| crystal | space group | case | functional | remark | result | experiment |
|---|---|---|---|---|---|---|
| Cu2SnTe2Se(101) surface | Imm2 | - | r2SCAN+rVV10 | - | surface energy 0.41 J/m² | - |
| TaGeAs(001) surface | P4/nmm | - | r2SCAN+rVV10 | - | work function 5.29 eV | - |
| MnGeTe3 | R-3 | - | r2SCAN+rVV10 | - | net moment 0.80 μB per atom | - |
| CuC6O4N6H4 | P21/c | - | r2SCAN+rVV10 | - | energy of formation -0.36 eV per atom | - |
| RuIn2 | Fm-3m | (331) surface | r2SCAN | - | work function 4.29 eV | - |
| Sr2Ga2O5 | Pbca | - | a fit to the RPA's screening (on r2SCAN's bands) | - | inverse range of the screening 1.37 Å⁻¹ | - |
| MgHgCd2S4 | I-42m | - | DD-r2SCANH with spin-orbit coupling | - | excess of the least direct gap over the band gap by DD-r2SCANH 0.00 eV | - |
| TeSeO4 | Ima2 | arsenic substitutional on selenium | the study of a defect (r2SCAN, against HSE06's band edges, with one trapped carrier's self-interaction removed) | - | defect's formation energy in mid-gap, under the growth that favours it 0.02 eV | - |
| AgIn2SbTe2 | I-4m2 | - | HSE06 | - | volume 34.5 Å³ per atom | - |
| Cd8Zn3IrTe12 | P1 | - | r2SCAN+rVV10 | - | volume 31.9 Å³ per atom | - |
| Mg2Zn | Fm-3m | - | r2SCAN | - | density 2.86 g/cm³; energy above competing phases 140 meV/atom; cohesive energy 1.57 eV/atom; states at Fermi level 0.45 per eV per atom | - |
| BiZn8Ta7O28 | Cm | - | r2SCANh | - | calculated band gap 2.84 eV | - |
| luzonite-type In0.75Ga0.25As | P-43m | - | r2SCAN+rVV10 | - | density 5.56 g/cm³; energy above competing phases 15 meV/atom; cohesive energy 3.27 eV/atom | - |
| Mg15ZnSe8S8 | Fmm2 | - | r2SCANh | - | volume 24.2 Å³ per atom | - |
| La4PdIn12 | Im-3m | - | r2SCAN | - | shear modulus 39 GPa; Young's modulus 97 GPa | - |
| V5GeSi2(213) surface | I4/mcm | - | r2SCAN | - | work function 4.37 eV | - |
| NaPF6 | Fm-3m | - | r2SCAN+rVV10 | - | energy of formation -2.98 eV per atom | - |
| Sr2YNiPO3 | P4/nmm | - | r2SCAN | - | calculated band gap 0.00 eV | - |
| YIrSi | Pnma | (101) surface | r2SCAN+rVV10 | - | work function 2.98 eV | - |
| CuZn3InS5(40-1) surface | Cm | - | r2SCAN | may be polar | surface energy 0.65 J/m² | - |
| (C6H13N2)(H2AsO4)·H2O | P-1 | - | r2SCAN+rVV10 | - | depth of the self-trapped hole's level 2.68 eV; hole self-trapping energy 1.252 eV | - |
| YPtSb | F-43m | - | r2SCAN+rVV10 | - | net moment 0.00 μB per atom | - |
| CaGa2Se4 | Cccm | - | HSE06 | - | calculated band gap 2.70 eV | - |
| Ga2S3 | R-3c | - | r2SCAN+rVV10 | - | bulk modulus 101 GPa | Ga2S3 (Cc): bulk modulus = 47 GPa (powder, high-pressure X-ray diffraction) |
| Sr2Mg7 | R-3m | - | r2SCAN | - | shear modulus 21 GPa; Young's modulus 51 GPa | - |
| CuAlTeSe(010) surface | Cc | - | r2SCAN | - | ionization potential 5.34 eV | - |
| CsCl-type TiRu(110) surface | - | - | RPA, on RPBE's structures | - | adsorption energy of H in the RPA -0.93 eV | - |
| Hf2Ag(001) surface | I4/mmm | - | PBEsol | - | surface energy 1.56 J/m² | - |
| FeCo2B | Pnma | - | r2SCAN | - | density 8.06 g/cm³; energy above competing phases 74 meV/atom; cohesive energy 5.24 eV/atom; states at Fermi level 0.59 per eV per atom | - |
| Zn16AuSi15O48 | P1 | - | r2SCAN | - | energy of formation -2.31 eV per atom | - |
| B6P | R-3m | carriers: electrons | HSE06 | - | least vertical distance from the electrons' band to the next, near its edge, in HSE06, up to 5 eV 1.33 eV | - |
| Ag6HfF12 | R-3 | - | r2SCAN+rVV10 | - | volume 15.0 Å³ per atom | - |